Calculated properties

orthorhombic SmBiW₂O₉ in Pnma by optB86b-vdW → volume per atom 14 A^3/atom; vs lab value: volume = 14.09 Å³/atom (293 K, diffraction)
orthorhombic TlPbI₃ in Cmcm by HSE06 → volume per atom 43 A^3/atom; vs lab value: volume = 40.81 Å³/atom (diffraction)
full-Heusler Rh₂MnGe by rVV10 → volume per atom 14 A^3/atom
AlI3 in P21/c by r2SCAN0 → volume per atom 45 A^3/atom; vs lab value: volume = 41.17 Å³/atom (diffraction)
rhombohedral SbAs in R3m by LDA → volume per atom 24 A^3/atom; vs lab value: SbAs (R-3m): volume = 25.35 Å³/atom (diffraction)
monoclinic RbAuCl₄ in C2/c, on the r2SCAN+rVV10 structure by DD-r2SCANH with spin-orbit coupling → theoretical smallest direct band-gap energy E_g,dir 4.41 eV
monoclinic Ga₄SnSe₇ in Pc, on the r2SCAN+rVV10 structure by B3LYP → theoretical energy band gap 2.9 eV; vs lab value: band gap = 2.55 eV (monoclinic, single crystal)
cotunnite-type BaBr₂ by PBEsol → ΔH_f -2.3 eV/atom; vs lab value: formation enthalpy = -180.4 kcal/mol (298 K)
monoclinic Gd(NO₃)(OH)₂ in P2₁ by BEEF-vdW (remark: in its own antiferromagnetic order) → total magnetic moment per atom 0.0 μB per atom
CaTiSiO5 in C2/c by HSE06 → theoretical smallest direct band-gap energy E_g,dir 4.84 eV
orthorhombic Th₂S₃ in Pnma by B3LYP → ΔH_f -2.2 eV/atom; vs lab value: formation enthalpy = -259 kcal/mol (298 K)
monoclinic Ag₂MoI₄O₁₄ in C2/c by SCAN → volume per atom 15 A^3/atom; vs lab value: volume = 14.80 Å³/atom (293 K, diffraction)
NiAs-type AuSn by AM05 → ΔH_f -0.2 eV/atom; vs lab value: formation enthalpy = -30.5 kJ/mol (hexagonal, 298 K)
Zr5Sn3 in P63/mcm by MACE-MPA-0 (a learned potential that was trained on PBE), at its own relaxed structure and not DFT's → ΔH_f -0.6 eV/atom; vs lab value: formation enthalpy = -569.6 kJ/mol (direct synthesis calorimetry)
orthorhombic LiEuPSe₄ in Ama2 by BEEF-vdW → lattice constant a 9.844 Å, lattice parameter b 10.050 Å, lattice parameter c 7.696 Å; vs lab value: a = 10.559, b = 10.415, c = 6.492 Å (crystal structure refinement, on the paper's own axes)
monoclinic NiP2 in C2/c by r2SCAN0 → volume per atom 15 A^3/atom; vs lab value: volume = 14.59 Å³/atom (diffraction)